DFT results

[PBEsol] monoclinic HfO2, Rh_Hf center, sublattice concentration 1/8 (remark: doubtful: two programs disagree under PBEsol): substitutional energy = 9.75 eV
[r2SCAN] Sn2CdMgK4 [P-6m2], (11-20) surface plane, 13.0 Å thick: ionization energy = 2.89 eV
[r2SCAN] CuBaSi [P-6m2], (11-20) surface plane, 8.2 Å thick: DOS near EF (about ±0.2 eV) = 0.728 states/eV per atom
[r2SCAN+SOC] CuSrGe [P63/mmc], Ge_Cu^{×} center, 24 atoms per supercell: DOS near EF (about ±0.4 eV) = 0.397 states/eV per atom
[WC] BiLuO3 [Pnma], (100) surface plane, 12.2 Å thick: electron affinity (EA) = 3.17 eV
[DD-RSH-CAM] alpha-V2O5 [Pmmn]: calculated largest spacing between adjacent energy levels near the Fermi level = 4.726 eV, calculated gap between the highest occupied and lowest unoccupied levels = 4.726 eV [experiment: optical gap = 2.38 eV (orthorhombic layered (Pmmn), optical reflectance)]
[PET-OMat-S (machine-learned potential)] Al2InP2Sb [Imm2] (remark: without LO-TO splitting): maximum zone-center phonon frequency (no LO-TO splitting) = 391 cm^-1
[PET-OMat-S (machine-learned potential)] Cu2Pd6Ge [C2/m]: mean atomic volume = 14.6 Å³/atom
[PBEsol] ZnCuPt2 [R-3m], (11-20) surface plane, 6.9 Å thick: surface energy σ = 1.96 J/m²
[BEEF-vdW] Pd4Sc2LaMg [R-3m]: DOS near EF (about ±0.2 eV) = 0.692 states/eV per atom
[HSE06] Ni3Ge2 [R-3m], (0001) surface plane, 18.3 Å thick: calculated electronic band gap = 0.00 eV
[MACE-MPA-0+D3(BJ) (machine-learned potential)] Bi2S2Se [Immm], (010) surface plane, 13.8 Å thick: surface energy σ = 0.34 J/m²
[LDA] Al3RhSc2YSi2 [Amm2], Va_Rh^{×} center, 36 atoms per supercell, pure elements as reference (remark: doubtful: it includes the strain energy of another functional's geometry): ΔEf = 3.65 eV
[LDA] Ti3Nb2ZrGe2Si [Amm2] (remark: doubtful: it includes the strain energy of another functional's geometry): E_f = -0.73 eV atom⁻¹
[r2SCAN] CoIr2Ge4, (110) film, film thickness ~10 Å, plane indexed on the ordered lattice: vacuum work function = 4.79 eV
[r2SCAN+SOC] Bi2AuZr6 [P31m], Nb_Zr center (11-fold site), sublattice concentration 1/18: DOS near EF (about ±0.4 eV) = 0.640 states/eV per atom
[HSE06] Ag4Au5Ge [P4/mmm], (110) surface plane, 8.2 Å thick: DOS near EF (about ±0.2 eV) = 0.258 states/eV per atom
[PBEsol] BiCuS2 [R-3m], (11-20) surface plane, 6.3 Å thick: calculated electronic band gap = 0.43 eV [experiment: bulk BiCuS2 (Pnma): band gap = 1.65 eV (approximate value)]
[MS-PBEl] YSc2N3 [P4/nmm], (100) surface, 8.2 Å film: ionization energy = 2.59 eV
[SevenNet-0 (machine-learned potential)] α-GaBr2 [Pnna], (001) surface plane, 15.0 Å thick: surface energy σ = 0.00 J/m²
[LDA] Si5CGe4 [Cm], (010) surface plane, 7.5 Å thick: electron affinity (EA) = 4.53 eV
[HSEsol] Mo4S5Se2Te, sheet (remark: doubtful): electron affinity (EA) = 3.64 eV
[PET-OMat-S (machine-learned potential)] IrRuLaB2 [I-4m2]: E_f = -0.60 eV atom⁻¹
[r2SCAN+D3(BJ)] GaInCuAgSe4 [I-4], Tl_In center, sublattice concentration 1/4: substitutional energy = 1.09 eV
[r2SCAN] Sr4BiTe2Br [I4/mmm], (100) surface, 13.2 Å film: electron affinity (EA) = 2.33 eV
[PBEsol] ZnAs2 [P21/c], Co substituting for Zn (site 1 of 2), 1 in 8 (remark: doubtful: the moment doesn't fit the electron count, so bands are partly filled on this k-mesh): total spin magnetic moment of the cell = 1.824 μ_B, maximum site-projected spin moment = 1.268 μ_B
[PBEsol+DMFT] Sn2Ru [I4/mcm]: largest lasting magnetic moment of any d shell in the paramagnetic regime = 0.113 μ_B, maximum short-time (τ = 0) d-shell moment = 1.456 μ_B
[HSE06+D3(BJ)] Hf2PSe2 [R-3m], sheet, 1 layer thick: DOS near EF (about ±0.2 eV) = 0.243 states/eV per atom
[BLYP] InAuZr [P63/mmc], (11-20) surface plane, 7.2 Å thick: vacuum work function = 3.55 eV
[OFR2] RuN2 [Pnnm]: DOS near EF (about ±0.4 eV) = 0.467 states/eV per atom
[evGW@r2SCAN] FeLaBa2O6 [Fm-3m], Sc_La center, sublattice concentration 1/4: calculated largest spacing between adjacent energy levels near the Fermi level = 1.745 eV, calculated gap between the highest occupied and lowest unoccupied levels = 1.745 eV
[PBEsol] RhLa2As2 [P63/mmc], Co_Rh center, sublattice concentration 1/6: DOS near EF (about ±0.4 eV) = 0.614 states/eV per atom, DOS spin polarization near EF = -13.99 %, total spin magnetic moment of the cell = 1.532 μ_B, maximum site-projected spin moment = 1.007 μ_B